Simulation summary

According to DFT (PBEsol), cubic Ba2UMnO6 in #225 (remark: doubtful: the cell is unstable against strain in DFT) has an elastic stiffness constant C11 of -128.8 GPa, an elastic stiffness constant C12 of 204.5 GPa and an elastic stiffness constant C44 of 55.95 GPa.

According to HSE06 hybrid DFT, Ba6ScPbO2 in Fm-3m (remark: doubtful: the average over energy may be far from the value at the Fermi level itself, and can even change the other way) has a N(E) within ~0.4 eV of EF of 0.935 states/eV per atom.

At the DD-RSH-CAM level, Ir_{Sn} (6-fold site) in monoclinic Sn3O4 in #14 (1 in every 12 substituted) shows a computed E_LUMO − E_HOMO of 2.111 eV, a net spin magnetisation per cell of 1 μ_B and a largest on-site spin moment of 0.646 μ_B.

At the SevenNet-0 (machine-learned potential) level, orthorhombic Ca2Co2BC in #74 shows a ΔEf of -0.24 eV per atom.

According to HSEsol, orthorhombic HfCuGaAl in #47 has a N(E) within ~0.4 eV of EF of 0.263 states/eV per atom.

At the DFT-LDA level, neutral V_{Cl} in cubic Cs2TlMnCl6 in #225 (periodic cell with 40 atoms) shows a N(E) within ~0.4 eV of EF of 0.153 states/eV per atom, a spin polarisation in the vicinity of the Fermi level of 98.77 %, a net spin magnetisation per cell of 17 μ_B and a largest on-site spin moment of 4.400 μ_B.

At the r2SCAN meta-GGA level, neutral V_{Ga} (site 2 of 4) in tetragonal Sc2TiGa9 in #123 (periodic cell with 24 atoms) shows an average nearest-neighbor outward relaxation at the defect site of -0.039 angstrom and a largest displacement magnitude among host-lattice atoms of 0.160 angstrom.

According to DFT-LDA, O_{F} in cubic MnTiF6 in #225 (1 in every 24 substituted) (remark: doubtful: it includes the strain energy of another functional's geometry) has a substitutional energy of 1.14 eV.

At the r2SCAN meta-GGA level, Al_{Pt} (next to 3 Mg and 6 Sn) in hexagonal MgPtSn in #189 (1 in every 9 substituted) (remark: doubtful) shows a substitutional energy of 2.37 eV.

According to HSE06 hybrid DFT, tetragonal CaAuCuGe2 in #119 has a computed band gap of 0.00 eV.

At the DFT (PBEsol) level, neutral V_{P} in monoclinic ScAgP2O7 in #5 (periodic cell with 33 atoms) shows a computed largest gap near EF of 2.370 eV and a computed E_LUMO − E_HOMO of 0.394 eV.

At the DFT (PBEsol) level, CoNiZnGe in F-43m shows a N(E) within ~0.2 eV of EF of 0.704 states/eV per atom, an average Fermi velocity of 3.735 10⁵ m/s, a spin polarisation in the vicinity of the Fermi level of -24.41 %, a polycrystalline shear modulus in the Voigt-Reuss-Hill approximation of 30.11 GPa, a VRH Young's modulus of 85.71 GPa and an elastic stiffness constant C11 of 187.9 GPa.

According to PBEsol+U, the (001) surface of Al2MoO6 in P42/mnm (17.1 Å film) (remark: doubtful: it includes the strain energy of another functional's geometry) has a specific surface energy of 1.52 J/m².

At the BEEF-vdW level, triclinic TaV2Ir3Rh3Co3 in #2 shows a N(E) within ~0.4 eV of EF of 0.833 states/eV per atom and an enthalpy of mixing ΔH_mix from the Pmmm end members VIrRhCo and TaIrRhCo of 12.13 meV per atom.

At the DFT-LDA level, H_{O} (site 2 of 3) in trigonal Ag6Mo2O7F3Cl in #156 (1 in every 14 substituted) shows a net spin magnetisation per cell of 0.991 μ_B and a largest on-site spin moment of 0.768 μ_B.

According to HSE06 hybrid DFT, RbLi2AsCl6 in R-3 has a ΔEf of -1.45 eV per atom.

According to r2SCAN+SOC, Pb_{Ti} (7-fold site) in tetragonal Ti5Se4 in #87 (1 in every 15 substituted) (remark: doubtful: it includes the strain energy of another functional's geometry) has a substitutional energy of 3.67 eV.

According to HISS, monoclinic Y2VO5 in #15 (remark: doubtful) has a computed largest gap near EF of 4.038 eV.

At the r2SCAN meta-GGA level, hexagonal GdCd3 (0001) in #194 (4.9 Å thick film) shows a computed band gap of 0.00 eV.

According to HSEsol, the (100) surface of RbSrSb in P4/nmm (5.6 Å film) has a computed band gap of 1.14 eV.

At the DFT (PBEsol) level, neutral V_{Y} in cubic LaYRu4 in #216 (24-atom host supercell, chemical potentials taken from the elemental phases) shows a formation energy E_f of 3.18 eV.

At the HSE06 hybrid DFT level, monoclinic GaAl4As4Sb in #5 shows a computed band gap of 1.64 eV.

According to HSE06 hybrid DFT, neutral B_{i} in tetragonal Nb2FeB2 in #127 (periodic cell with 30 atoms) has a N(E) within ~0.4 eV of EF of 0.239 states/eV per atom, a spin polarisation in the vicinity of the Fermi level of 6.27 %, a net spin magnetisation per cell of 13.84 μ_B and a largest on-site spin moment of 2.803 μ_B.

At the DFT (PBEsol) level, monoclinic Sc6As5Se in #12 shows an incompressibility of 93 GPa.

According to r2SCAN meta-GGA, cubic LaN2 (110) in #225 (8.1 Å thick film) (remark: doubtful: the cells may differ in a second way, such as a distortion that only some of them made, so their differences needn't come from the stated change) has a WF of 1.78 eV.

According to DFT-LDA, a sheet of GeI2 in P63mc (2 layers) has a computed Eg (direct) of 2.150 eV. In experiments on bulk GeI2 (P-3m1), the band gap is 2.59 eV (optical measurement).

At the r2SCAN+SOC level, neutral V_{Sn} in hexagonal Pd5AgSn3 in #193 (periodic cell with 36 atoms) shows a N(E) within ~0.4 eV of EF of 0.405 states/eV per atom.

According to r2SCAN meta-GGA, orthorhombic CaIr2B2 (010) in #70 (4.6 Å thick film) (remark: doubtful) has a N(E) within ~0.2 eV of EF of 0.330 states/eV per atom.

At the DFT (PBEsol) level, a (001) thin film of WPd4 (approximately 8 Å thick, with Ag on the outermost Pd sites) shows a mean distance to the closest neighbouring atom of 2.635 angstrom, a height difference Δz between the highest and lowest atoms of 6.092 angstrom and a separation between a replacement atom and the closest atom in the rest of the thin film of 2.758 angstrom.

According to MS0, In_{Sn} in monoclinic SnGe5 in #8 (1 in every 6 substituted) (remark: doubtful: it includes the strain energy of another functional's geometry) has a substitutional energy of 0.29 eV.

According to DFT (PBEsol), Ti_{Sc} in tetragonal Sc2CdSe4 in #141 (1 in every 8 substituted) (remark: doubtful: the moment doesn't fit the electron count, so bands are partly filled on this k-mesh) has a net spin magnetisation per cell of 0.889 μ_B and a largest on-site spin moment of 0.616 μ_B.

At the DFT-LDA level, a neutral Te vacancy in a sheet of SnTeS4 (36-atom cell) shows an electron affinity (EA) of 6.29 eV.